First-principles data

PBEsol+DMFT gives ordered Ta0.5Nb0.5SiC2 [No. 156] a largest local d moment surviving at long times in the paramagnet of 0.058 Bohr magnetons, a max. instantaneous d moment of 1.632 Bohr magnetons and a quasiparticle mass enhancement of 1.036. DFT-PBEsol gives Ga5In3N6As2 [P3m1] an atomic volume of 15.3 Å³ per atom. DFT (LDA) predicts that SnSi5 [No. 36] (remark: without LO-TO splitting) has a highest Γ-point phonon frequency of 509 cm^-1. rev-vdW-DF2 gives Na5H3F2 [No. 12] a CBM effective mass of 0.68 m₀. PET-OMat-S (machine-learned potential) predicts that B19 WIr [Pmma] (+1.6% biaxial strain in the (001) plane) has a minimum optical phonon frequency ω_min at the Γ point (imaginary modes negative) of 92.90 cm^-1. DFT-PBEsol predicts that ScNbAl4 [No. 216] has a longitudinal acoustic velocity (polycrystalline average) of 7.786 km/s, an aggregate shear-wave velocity VS of 4.873 km/s and a Debye temperature ΘD from the average sound velocity of 627.4 K. PET-OMat-S (machine-learned potential) gives ordered Cs0.5K0.5CdP [No. 164] a formation energy per atom of -0.34 eV per atom. DFT (LDA) gives ordered KAl0.5Ga0.5Te2 [No. 121] a compression modulus of 25 GPa. rVV10 gives Sn2TiS3Se3 [No. 156] (under 1 GPa pressure) (remark: without LO-TO splitting) a highest Γ-point phonon frequency of 321 cm^-1. r2SCAN+D3(BJ)-ATM predicts that β-TaNO (-1% biaxial strain parallel to (001)) has a calculated lowest direct bandgap of 2.607 eV. Measurements on unstrained TaNO (P21/c) find a smallest direct gap of 2.67 eV (powder, optical). DFT-HSE06 predicts that Ag3CuAl6 [No. 164] (remark: doubtful: it includes the strain energy of another functional's geometry) has a formation energy per atom of -0.06 eV per atom. r2SCAN+D3(BJ)-ATM gives Cs2Na2OIBr [No. 107] a CBM effective mass of 0.34 m₀. DFT-r2SCAN predicts that ordered Ba0.5Ca1.5BeN2 [No. 38] has a formation energy per atom of -0.97 eV per atom. optB86b-vdW predicts that Ti4SnC2Se [P-6m2] (on the lattice of Zr4SnC2Se) has a calculated bandgap energy of 0.00 eV. HSE12 predicts that ordered Mg0.5Cd0.5S [No. 160] (under 3 GPa pressure) has a calculated lowest direct bandgap of 3.435 eV. SevenNet-0 (machine-learned potential) gives CaAuCuGe2 [No. 119] a minimum optical phonon frequency ω_min at the Γ point (imaginary modes negative) of -32.67 cm^-1. DFT-HSE06 predicts that MgPbTi2O6 [No. 25] has a crystallographic density Dx of 5.390 g/cm^3, an average nearest-neighbor distance ⟨dNN⟩ of 1.917 Å, a lattice parameter along the a axis of 3.751 Å, a unit cell dimension b of 7.519 Å and an avg. NN distance at the Mg site (8 neighbors) of 2.511 Å. DFT-r2SCAN predicts that cotunnite (PbCl2) [Pnma] (at 2 GPa) (remark: without LO-TO splitting) has a highest Γ-point phonon frequency of 232 cm^-1. PET-MAD-S 1.6 (machine-learned potential) predicts that β-Ga2O3 [No. 12] has a lattice thermal conductivity at 300 K, averaged over x, y and z of 17.22 W/m-K and a directionally averaged lattice thermal conductivity at 300 K without isotope scattering of 17.40 W/m-K. Experiment gives Ga2O3 (C2/m) a thermal conductivity of 0.2 W/(cm K), or 20 W/(m K) (β). DFT-PBEsol predicts that Sn3Ge8C [No. 156] has a compression modulus of 62 GPa. PET-OMat-S (machine-learned potential) predicts that CaGe2O5 [No. 2] has a minimum optical phonon frequency ω_min at the Γ point (imaginary modes negative) of 94.97 cm^-1. DFT-r2SCAN predicts that SrAgSi3 [No. 107] (+1.2% biaxial strain parallel to (110)) has an out-of-plane strain normal to (110) of -1.106 %. GFN1-xTB (tight binding) predicts that BeAg2IBr3 [No. 8] has a CBM effective mass of 0.49 m₀. r2SCAN+rVV10 predicts that Al2Te5 [No. 36] has a formation energy per atom of -0.38 eV per atom.